Simulation summary

orthorhombic In3TlBr4 (Cmmm, no. 65) by PBEsol (remark: doubtful) → directionally averaged hole effective mass (harmonic mean) 0.228 m₀
cubic AlNaCs2Br6 (Fm-3m, no. 225) by RS-DDH → calculated energy band gap 5.03 eV
tetragonal HgCd2BeTe4 (I-42m, no. 121) by r2SCAN → effective mass of electrons 0.11 m₀
Ge6MoWCo4 (I4/mmm) by PET-OMat-S (machine-learned potential) (remark: without LO-TO splitting) → maximum zone-center phonon frequency (no LO-TO splitting) 219 cm^-1
orthorhombic InBiPb2S5 (Cmc2_1, no. 36) by r2SCAN → softest optical mode frequency at q = 0 (negative if unstable) 12.37 cm^-1
2H-silicon carbide, shear strain of +2.4% between the [11-20] and [1-100] directions by r2SCAN (remark: without LO-TO splitting) → maximum zone-center phonon frequency (no LO-TO splitting) 848 cm^-1 [measured: unstrained SiC (3-layer polytype, F-43m): highest zone-centre phonon 795 cm⁻¹ (Raman)]
triclinic WCaSeO3 (P1, no. 1) by optB88-vdW → V/N 17.5 Å^3/atom
arsenopyrite-type FeAsTe by PBE0 → calculated energy band gap 2.39 eV
Cs2PtF6 (Fm-3m) by r2SCAN → V/N 20.3 Å^3/atom
CuGaSn2O6 (R3) by PBEsol → stiffness matrix element C44 42.91 GPa, ν_H 0.334, longitudinal acoustic velocity (polycrystalline average) 5.864 km/s, isotropic aggregate V_S 2.925 km/s, Debye temperature from elastic constants 435.0 K
α-AuTi, +2.4% axial strain in the [001] direction by rev-vdW-DF2 → softest optical mode frequency at q = 0 (negative if unstable) 101.7 cm^-1
tetragonal OsSi2 (osmium disilicide) (P4/mmm, no. 123) by PBEsol → V/N 14.5 Å^3/atom